DFT results

1. rhombohedral CmZn₃As₃ [R3̄, No. 148]: r²SCAN mean atomic volume 21.7 Å3/atom
2. tetragonal As5 Co5 Ta4 [I4̄, No. 82]: r²SCAN mean atomic volume 15.8 Å3/atom
3. orthorhombic Au1 Lu2 [Pnma, No. 62]: r²SCAN mean atomic volume 24.2 Å3/atom
4. hexagonal Dy3 F1 O12 Se4 [P6₃mc, No. 186]: r²SCAN mean atomic volume 15.7 Å3/atom; vs experiment: volume 15.95 Å³/atom (diffraction)
5. monoclinic Ga1 Na1 P3 Sr2 [C2/m, No. 12]: r²SCAN mean atomic volume 24.0 Å3/atom
6. tetragonal Ca1 La5 Se8 [I4̄, No. 82]: r²SCAN+rVV10 mean atomic volume 26.4 Å3/atom
7. FeAl2 [Pnma]: r²SCAN mean atomic volume 13.2 Å3/atom
8. PdRuF5 [P-1]: r²SCAN mean atomic volume 13.9 Å3/atom
9. monoclinic Ag1 Ca1 F6 Ni1 [C2/c, No. 15]: r²SCAN+U mean atomic volume 13.6 Å3/atom
10. monoclinic Bi1 P2 S3 Y6 [C2/m, No. 12]: r²SCAN mean atomic volume 23.5 Å3/atom
11. hexagonal Co1 Pt3 [P6̄m2, No. 187]: r²SCAN mean atomic volume 14.5 Å3/atom; vs experiment: Co1 Pt3 (Pm-3m): volume 14.06 Å³/atom (diffraction)
12. orthorhombic Ag1 Ca2 Zn5 [Cmcm, No. 63]: r²SCAN mean atomic volume 19.9 Å3/atom
13. monoclinic Ge1 H1 O5 P1 [P2₁/c, No. 14]: r²SCAN mean atomic volume 9.6 Å3/atom
14. orthorhombic Al1 C1 Fe2 Y1 [Cmcm, No. 63]: r²SCAN mean atomic volume 14.3 Å3/atom
15. hexagonal Mn [P6₃/mmc, No. 194]: r²SCAN mean atomic volume 13.5 Å3/atom; vs experiment: Mn (I-43m): volume 12.21 Å³/atom (298 K, diffraction)
16. Fr2CrSe2 [Ibam]: r²SCAN+rVV10 mean atomic volume 37.0 Å3/atom
17. rhombohedral Mg3 Pd2 [R3̄, No. 148]: r²SCAN mean atomic volume 17.9 Å3/atom
18. orthorhombic Sn4 Y3 Zn4 [Immm, No. 71]: r²SCAN mean atomic volume 22.7 Å3/atom
19. Fr2RbLuF6 [Fm-3m]: r²SCAN mean atomic volume 22.3 Å3/atom
20. tetragonal Al2 Fe5 Ga1 [I4/mmm, No. 139]: r²SCAN mean atomic volume 12.5 Å3/atom
21. orthorhombic Ni6 Zn6 Zr1 [Immm, No. 71]: r²SCAN mean atomic volume 12.7 Å3/atom
22. orthorhombic Au2 Sc1 Y1 [Amm2, No. 38]: r²SCAN mean atomic volume 21.9 Å3/atom
23. Ti5Sn2Sb [Pbam]: r²SCAN mean atomic volume 18.7 Å3/atom
24. Mg14ZnNiO16 [Pmmm]: r²SCAN+U mean atomic volume 9.3 Å3/atom